Simulation summary

With PBEsol, we obtain for MnRu2As in Fm-3m a lattice constant a of 5.958 Å.
With r²SCAN, we obtain for ordered In0.5Al0.5As in Amm2 a lattice constant a of 16.02 Å, a lattice constant b of 5.321 Å and a lattice constant c of 5.964 Å.
Calculations on an Ag-for-Pd substitution in Ca2PdCuP2 in P-6m2 (1 in 4) with r²SCAN yield a lattice constant a of 4.067 Å, a lattice constant c of 8.088 Å, a mean distance from the doped site to its 3 nearest neighbours of 2.410 Å and a change in volume per atom of 0.655 %.
Calculations on TlGeI3 in Pnma with HSE06 yield a lattice constant a of 10.63 Å, a lattice constant b of 4.420 Å, a lattice constant c of 16.36 Å, a density of 5.683 g/cm³, a mean distance to the nearest neighbour of 3.044 Å and a shortest distance between two atoms of 2.820 Å. In the lab, it shows a = 10.066, b = 4.414, c = 16.359 Å (experimental cell quoted from ICSD 201144, on the paper's own axes).